Computed values

Within rMS-RPBEl, Bi_Se in tetragonal ordered Mg0.5Cd0.5Se [P-4m2] (1 in 16) is found to have a calculated widest gap in the density of states around E_F of 0.726 eV and a calculated energy separation between the highest filled and lowest empty states of 0.275 eV.

Within DD-PBE0, rhombohedral cadmium tin tungsten oxide (Cd3Sn3WO12) [R3] is found to have a calculated widest gap in the density of states around E_F of 3.363 eV and a calculated energy separation between the highest filled and lowest empty states of 3.363 eV.

BaVSnF6 [P1] was studied in DSH, where its calculated widest gap in the density of states around E_F equals 4.318 eV, its calculated energy separation between the highest filled and lowest empty states equals 4.318 eV and its max. atomic spin moment m_s equals 2.406 μB.

Within r2SCAN, Ge_Mg in wurtzite-stannite MgCu2SiS4 (1 in 4) is found to have a calculated widest gap in the density of states around E_F of 1.995 eV and a calculated energy separation between the highest filled and lowest empty states of 1.995 eV. In experiments on undoped MgCu2SiS4 (orthorhombic, Pmn21), the band gap is 3.2 eV.

Within GLLB-SC, tetragonal HfTiN2O [I4mm] is found to have a calculated widest gap in the density of states around E_F of 2.390 eV and a calculated energy separation between the highest filled and lowest empty states of 2.390 eV.

Within GAM, Sb_Zn in cubic Zn4P6N12O [I-43m] (1 in 8) is found to have a calculated widest gap in the density of states around E_F of 2.533 eV and a calculated energy separation between the highest filled and lowest empty states of 0.000 eV.

Within PBEsol, MgCd4Se2Te3 [Cm] is found to have a calculated widest gap in the density of states around E_F of 0.341 eV and a calculated energy separation between the highest filled and lowest empty states of 0.341 eV.

Within HSE06, Ge_Ga in tetragonal Ga2SiS [I-42d] (1 in 20) is found to have a calculated widest gap in the density of states around E_F of 0.843 eV, a calculated energy separation between the highest filled and lowest empty states of 0.667 eV, a total spin magnetic moment of the cell of 1 μB and a max. atomic spin moment m_s of 0.218 μB.

Within B1WC, InGa4Al2N7 [Cm] is found to have a calculated widest gap in the density of states around E_F of 2.208 eV and a calculated energy separation between the highest filled and lowest empty states of 2.208 eV.

orthorhombic ordered Mg1.5Cd0.5SnO4 [Imm2] was studied in B3PW91, where its calculated widest gap in the density of states around E_F equals 4.023 eV and its calculated energy separation between the highest filled and lowest empty states equals 4.023 eV.

A neutral F interstitial in RbSbTe2 [R-3m] (28-atom cell) was studied in HSE06, where its calculated widest gap in the density of states around E_F equals 1.070 eV and its calculated energy separation between the highest filled and lowest empty states equals 0.000 eV.

Within DD-RSH-CAM, Rh substituting for Ge (site 2 of 2) in Ge3N4 [P31c] (1 in 12) is found to have a calculated widest gap in the density of states around E_F of 2.852 eV, a calculated energy separation between the highest filled and lowest empty states of 2.852 eV, a total spin magnetic moment of the cell of 1 μB and a max. atomic spin moment m_s of 0.610 μB.

Vac_Te (q = 0) (site 1 of 4) in monoclinic ordered InTe0.5Se0.375S0.125 [Pm] (32-atom cell) was studied in HSE06+D3(BJ), where its calculated widest gap in the density of states around E_F equals 0.625 eV and its calculated energy separation between the highest filled and lowest empty states equals 0.625 eV.

Within r2SCAN, S_O (site 4 of 7) in triclinic yttrium tantalum oxide (Y3TaO7) [P-1] (1 in 28) is found to have a calculated widest gap in the density of states around E_F of 3.505 eV and a calculated energy separation between the highest filled and lowest empty states of 3.505 eV.

rhombohedral manganese(II) oxide [R-3m] (under -3.6% of biaxial strain in the (0001) plane) was studied in r2SCAN, where its calculated widest gap in the density of states around E_F equals 1.998 eV and its calculated energy separation between the highest filled and lowest empty states equals 1.998 eV. When unstrained MnO (Fm-3m) is measured, the band gap is 3.6 eV.

Zn_Sc (site 1 of 2) in rhombohedral yttrium scandium oxide (Y3ScO6) [R-3] (1 in 4) was studied in HSE06, where its calculated widest gap in the density of states around E_F equals 5.109 eV, its calculated energy separation between the highest filled and lowest empty states equals 0.526 eV, its total spin magnetic moment of the cell equals 1 μB and its max. atomic spin moment m_s equals 0.120 μB.

Within MS-PBEl, Sn_S in NaCl-type cadmium sulfide (1 in 16) is found to have a calculated widest gap in the density of states around E_F of 0.419 eV and a calculated energy separation between the highest filled and lowest empty states of 0.000 eV. When undoped CdS (wurtzite, P63mc) is measured, the band gap is 2.42 eV (at Γ).

Br_Mg in tetragonal magnesium acetylide [P42/mnm] (1 in 16) was studied in HSE06, where its calculated widest gap in the density of states around E_F equals 1.392 eV, its calculated energy separation between the highest filled and lowest empty states equals 1.392 eV, its total spin magnetic moment of the cell equals 1 μB and its max. atomic spin moment m_s equals 0.330 μB.

AgC2O2 [P21/c] was studied in sX-LDA, where its calculated widest gap in the density of states around E_F equals 2.458 eV and its calculated energy separation between the highest filled and lowest empty states equals 2.458 eV.

rhombohedral CdZn5S5Se [R3] was studied in HSE06, where its calculated widest gap in the density of states around E_F equals 2.919 eV and its calculated energy separation between the highest filled and lowest empty states equals 2.919 eV.

Within LDA+U, Ni substituting for Ge in MgGeAs2 [I-42d] (1 in 8) is found to have a calculated widest gap in the density of states around E_F of 0.241 eV and a calculated energy separation between the highest filled and lowest empty states of 0.000 eV.

Within HSE06, Ba_Rb (site 2 of 2) in orthorhombic ordered Cs0.2Rb0.8Br [Immm] (1 in 12) is found to have a calculated widest gap in the density of states around E_F of 5.179 eV and a calculated energy separation between the highest filled and lowest empty states of 0.000 eV.

Cu substituting for Ga in wurtzite GaAs [P63mc] (1 in 18) was studied in HSE06, where its calculated widest gap in the density of states around E_F equals 1.113 eV and its calculated energy separation between the highest filled and lowest empty states equals 0.000 eV. In experiments on undoped GaAs (phase not stated), the band gap is 1.43 eV (E0 gap).

Sn substituting for As (site 6 of 6) in Ga8PAs6Sb [Pm] (1 in 12) was studied in HSE06, where its calculated widest gap in the density of states around E_F equals 0.501 eV and its calculated energy separation between the highest filled and lowest empty states equals 0.000 eV.

Ge_O (next to 2 Sn) in lanthanum stannate pyrochlore (1 in 28) was studied in HSE06, where its calculated widest gap in the density of states around E_F equals 1.666 eV and its calculated energy separation between the highest filled and lowest empty states equals 1.535 eV. Measurements on undoped La2Sn2O7 (pyrochlore, Fd-3m) find a band gap of 4.3 eV.

chalcopyrite zinc germanium arsenide was studied in MN15-L, where its calculated widest gap in the density of states around E_F equals 1.162 eV and its calculated energy separation between the highest filled and lowest empty states equals 1.162 eV. Experiment gives it a band gap of 1.15 eV (chalcopyrite, 300 K).

Within DD-r²SCANH, He_i (q = 0) in monoclinic thallium gold oxide (TlAu3O6) [C2/m] (30-atom cell) is found to have a calculated widest gap in the density of states around E_F of 2.494 eV and a calculated energy separation between the highest filled and lowest empty states of 2.494 eV.

Vac_Te (q = 0) (next to 1 Hg, 1 Pb and 2 Zn) in orthorhombic lead mercury zinc telluride (PbHgZn2Te4) [Pmm2] (32-atom cell) was studied in HSE06, where its calculated widest gap in the density of states around E_F equals 1.454 eV and its calculated energy separation between the highest filled and lowest empty states equals 1.454 eV.

Within B3LYP, a neutral P-on-Fe antisite in grattarolaite (Fe3PO7) [R3m] (33-atom cell) (remark: not the ground state) is found to have a calculated widest gap in the density of states around E_F of 1.311 eV, a calculated energy separation between the highest filled and lowest empty states of 0.000 eV, a total spin magnetic moment of the cell of 38 μB and a max. atomic spin moment m_s of 4.162 μB.

Within r2SCAN, Al substituting for Si (site 5 of 7) in SnSi7 [P2/m] (1 in 28) is found to have a calculated widest gap in the density of states around E_F of 0.335 eV and a calculated energy separation between the highest filled and lowest empty states of 0.000 eV.

Within TPSS, tetragonal barium platinum oxide (Ba3PtO4) [I4/mmm] is found to have a calculated widest gap in the density of states around E_F of 1.877 eV and a calculated energy separation between the highest filled and lowest empty states of 1.877 eV.

Y_Sc in monoclinic ScBr2I [C2/m] (1 in 8) was studied in HISS, where its calculated widest gap in the density of states around E_F equals 4.147 eV and its calculated energy separation between the highest filled and lowest empty states equals 4.147 eV.